DFT results

O3-NaO<sub>2</sub>Sc (R-3m, #166) | r2SCAN | threshold energy for strong absorption (10 per micrometer): 5.241 eV | reflectivity at 589 nm: 10.44 % | 589 nm refractive index: 1.955 | k (589 nm): 0.000 | 193 nm refractive index: 2.091 | k (193 nm): 0.608
Ge<sub>2</sub>HfO<sub>8</sub>Ti (I-4, #82), (001) biaxial strain, ε = -0.8% | PBEsol | threshold energy for strong absorption (10 per micrometer): 2.873 eV | reflectivity at 589 nm: 19.11 % | 589 nm refractive index: 2.553 | k (589 nm): 0.000 | 193 nm refractive index: 2.239 | k (193 nm): 1.260
Ag<sub>2</sub>BeGeSTe<sub>3</sub> (P1, #1) | HSE06 | threshold energy for strong absorption (10 per micrometer): 2.115 eV | reflectivity at 589 nm: 34.08 % | 589 nm refractive index: 3.753 | k (589 nm): 0.427 | 193 nm refractive index: 2.096 | k (193 nm): 1.931
CS<sub>2</sub> (Cmce, #64) | mBJ | threshold energy for strong absorption (10 per micrometer): 4.020 eV | reflectivity at 589 nm: 11.53 % | 589 nm refractive index: 2.028 | k (589 nm): 0.000 | 193 nm refractive index: 0.886 | k (193 nm): 0.000
beta-AgAlO<sub>2</sub>, uniaxial strain ε = +1.5% along [010] | v2-sregTM | threshold energy for strong absorption (10 per micrometer): 3.707 eV | reflectivity at 589 nm: 12.70 % | 589 nm refractive index: 2.096 | k (589 nm): 0.136 | 193 nm refractive index: 2.129 | k (193 nm): 0.768
Ge<sub>2</sub>HgMgP<sub>4</sub> (I-4, #82), +2.4% [001] uniaxial strain, lateral dimensions fixed | HSE06 | threshold energy for strong absorption (10 per micrometer): 2.572 eV | reflectivity at 589 nm: 31.49 % | 589 nm refractive index: 3.544 | k (589 nm): 0.204 | 193 nm refractive index: 1.901 | k (193 nm): 2.491
cubic F<sub>6</sub>K<sub>3</sub>Sc | DD-PBE0 | threshold energy for strong absorption (10 per micrometer): 12.71 eV | reflectivity at 589 nm: 2.011 % | 589 nm refractive index: 1.331 | k (589 nm): 0.000 | 193 nm refractive index: 1.365 | k (193 nm): 0.000
Al<sub>3</sub>CuIn<sub>2</sub>Se<sub>8</sub> (P-4, #81) | HSE06 | threshold energy for strong absorption (10 per micrometer): 3.281 eV | reflectivity at 589 nm: 21.12 % | 589 nm refractive index: 2.696 | k (589 nm): 0.112 | 193 nm refractive index: 2.549 | k (193 nm): 1.635
AlCu<sub>2</sub>GaSe<sub>4</sub> (I-4, #82) | r2SCAN0 | threshold energy for strong absorption (10 per micrometer): 3.634 eV | reflectivity at 589 nm: 20.48 % | 589 nm refractive index: 2.653 | k (589 nm): 0.000 | 193 nm refractive index: 2.559 | k (193 nm): 1.260
Sr2SnO4 (Fddd) | PBEsol | threshold energy for strong absorption (10 per micrometer): 3.576 eV | reflectivity at 589 nm: 12.07 % | 589 nm refractive index: 2.065 | k (589 nm): 0.000 | 193 nm refractive index: 2.059 | k (193 nm): 0.802
Hg<sub>3</sub>Mg<sub>2</sub>Se<sub>5</sub> (I-4m2, #119), lattice parameters set to Mg<sub>2</sub>Hg<sub>3</sub>S<sub>5</sub> values | revM06 | threshold energy for strong absorption (10 per micrometer): 3.637 eV | reflectivity at 589 nm: 17.14 % | 589 nm refractive index: 2.413 | k (589 nm): 0.000 | 193 nm refractive index: 2.514 | k (193 nm): 1.099
thortveitite-type Ge<sub>2</sub>O<sub>7</sub>Sc<sub>2</sub> (C2/m, #12) | BEEF-vdW | threshold energy for strong absorption (10 per micrometer): 4.700 eV | reflectivity at 589 nm: 11.32 % | 589 nm refractive index: 2.014 | k (589 nm): 0.000 | 193 nm refractive index: 2.245 | k (193 nm): 1.049; vs experimental value: refractive index = 1.847
TiPtO4 (C2/m) | r2SCAN+D3(BJ) | threshold energy for strong absorption (10 per micrometer): 2.578 eV | reflectivity at 589 nm: 25.17 % | 589 nm refractive index: 3.011 | k (589 nm): 0.073 | 193 nm refractive index: 2.135 | k (193 nm): 1.699
AlO<sub>8</sub>TlW<sub>2</sub> (P-3m1, #164) | r2SCAN | threshold energy for strong absorption (10 per micrometer): 5.153 eV | reflectivity at 589 nm: 10.89 % | 589 nm refractive index: 1.985 | k (589 nm): 0.000 | 193 nm refractive index: 2.096
As<sub>2</sub>BaZn<sub>2</sub> (P-3m1, #164), (0001) biaxial strain, ε = +2% | TPSSh | threshold energy for strong absorption (10 per micrometer): 1.938 eV | reflectivity at 589 nm: 39.54 % | 589 nm refractive index: 4.256 | k (589 nm): 0.729 | 193 nm refractive index: 1.406 | k (193 nm): 2.377
AuBr<sub>3</sub>Fr<sub>4</sub> (Cmmm, #65) | TASK | threshold energy for strong absorption (10 per micrometer): 5.433 eV | reflectivity at 589 nm: 5.449 % | 589 nm refractive index: 1.609 | k (589 nm): 0.000 | 193 nm refractive index: 1.486 | k (193 nm): 0.784
cinnabar-type HgTe, uniaxial strain ε = -3.6% along [0001] | PBEsol | threshold energy for strong absorption (10 per micrometer): 1.456 eV | reflectivity at 589 nm: 57.01 % | 589 nm refractive index: 4.351 | k (589 nm): 3.442 | 193 nm refractive index: 1.171 | k (193 nm): 1.776; vs experimental value: unstrained HgTe (F-43m): refractive index = 3.7
GaIn<sub>5</sub>P<sub>3</sub>Sb<sub>3</sub> (Pmm2, #25) | LAK | threshold energy for strong absorption (10 per micrometer): 2.032 eV | reflectivity at 589 nm: 34.28 % | 589 nm refractive index: 3.742 | 193 nm refractive index: 1.105 | k (193 nm): 2.293
Ca5B3O9F (Cm) | MS1 | threshold energy for strong absorption (10 per micrometer): 6.913 eV | reflectivity at 589 nm: 6.511 % | 589 nm refractive index: 1.685 | k (589 nm): 0.000 | 193 nm refractive index: 2.057 | k (193 nm): 0.083
InO<sub>6</sub>Sc<sub>3</sub> (R3, #146) | r2SCAN | threshold energy for strong absorption (10 per micrometer): 5.062 eV | reflectivity at 589 nm: 12.90 % | 589 nm refractive index: 2.121 | k (589 nm): 0.000 | 193 nm refractive index: 2.533 | k (193 nm): 1.212
PbSe (I-43m, #217) | HSEsol | threshold energy for strong absorption (10 per micrometer): 2.927 eV | reflectivity at 589 nm: 15.71 % | 589 nm refractive index: 2.313 | k (589 nm): 0.000 | 193 nm refractive index: 1.076 | k (193 nm): 1.878; vs experimental value: PbSe (Fm-3m): refractive index = 4.624 (at 1060 nm)
double perovskite Ca<sub>2</sub>MgO<sub>6</sub>W | PBEsol | threshold energy for strong absorption (10 per micrometer): 3.661 eV | reflectivity at 589 nm: 17.04 % | 589 nm refractive index: 2.406 | k (589 nm): 0.000 | 193 nm refractive index: 1.663 | k (193 nm): 0.294
Au<sub>2</sub>K<sub>2</sub>Te<sub>4</sub>Zr (C222, #21) | LAK | threshold energy for strong absorption (10 per micrometer): 1.666 eV | reflectivity at 589 nm: 38.32 % | 589 nm refractive index: 3.521 | k (589 nm): 1.547 | 193 nm refractive index: 1.703 | k (193 nm): 1.660
wolframite InO<sub>4</sub>Ta, (010) biaxial strain, ε = +2% | DD-RSH-CAM | threshold energy for strong absorption (10 per micrometer): 6.484 eV | reflectivity at 589 nm: 11.07 % | 589 nm refractive index: 1.997 | k (589 nm): 0.000 | 193 nm refractive index: 2.749 | k (193 nm): 0.105
Ga<sub>2</sub>MgTe<sub>4</sub> (Aem2, #39) | r2SCAN | threshold energy for strong absorption (10 per micrometer): 2.249 eV | reflectivity at 589 nm: 31.13 % | 589 nm refractive index: 3.481 | k (589 nm): 0.373 | 193 nm refractive index: 1.572 | k (193 nm): 2.241
Br<sub>5</sub>Cs<sub>2</sub>HfI (I4mm, #107) | rev-vdW-DF2 | threshold energy for strong absorption (10 per micrometer): 2.969 eV | reflectivity at 589 nm: 14.64 % | 589 nm refractive index: 2.240 | k (589 nm): 0.000 | 193 nm refractive index: 2.353 | k (193 nm): 0.885
O<sub>12</sub>WY<sub>6</sub> (R-3, #148) | MN15-L | threshold energy for strong absorption (10 per micrometer): 4.332 eV | reflectivity at 589 nm: 12.79 % | 589 nm refractive index: 2.114 | k (589 nm): 0.000 | 193 nm refractive index: 2.290 | k (193 nm): 0.340
HfNb<sub>2</sub>O<sub>10</sub>W (P4, #75), at p = 10 GPa | r2SCAN | threshold energy for strong absorption (10 per micrometer): 3.991 eV | reflectivity at 589 nm: 17.24 % | 589 nm refractive index: 2.420 | k (589 nm): 0.000 | 193 nm refractive index: 2.073 | k (193 nm): 1.437
Ga<sub>3</sub>O<sub>14</sub>SbSi<sub>2</sub>Sr<sub>3</sub> (P321, #150) | HSE06 | threshold energy for strong absorption (10 per micrometer): 6.273 eV | reflectivity at 589 nm: 6.946 % | 589 nm refractive index: 1.716 | k (589 nm): 0.000 | 193 nm refractive index: 2.045 | k (193 nm): 0.218
Ag<sub>2</sub>AsF<sub>5</sub>O (Imm2, #44), (001) biaxial strain, ε = +1% | r2SCAN | threshold energy for strong absorption (10 per micrometer): 5.706 eV | reflectivity at 589 nm: 5.437 % | 589 nm refractive index: 1.607 | k (589 nm): 0.026 | 193 nm refractive index: 1.736 | k (193 nm): 0.266
CaMo<sub>2</sub>O<sub>8</sub>Sr (I-4, #82) | PBEsol | threshold energy for strong absorption (10 per micrometer): 3.964 eV | reflectivity at 589 nm: 15.97 % | 589 nm refractive index: 2.331 | k (589 nm): 0.000 | 193 nm refractive index: 2.237
kesterite-type Cu<sub>2</sub>GeS<sub>4</sub>Zn, uniaxial strain ε = -2% along [110] | r2SCAN | threshold energy for strong absorption (10 per micrometer): 1.842 eV | reflectivity at 589 nm: 29.83 % | 589 nm refractive index: 3.091 | k (589 nm): 0.940 | 193 nm refractive index: 2.778 | k (193 nm): 1.452; vs experimental value: unstrained Cu2GeS4Zn (I-4): refractive index = 2.65 (at 886 nm, variable-angle spectroscopic ellipsometry)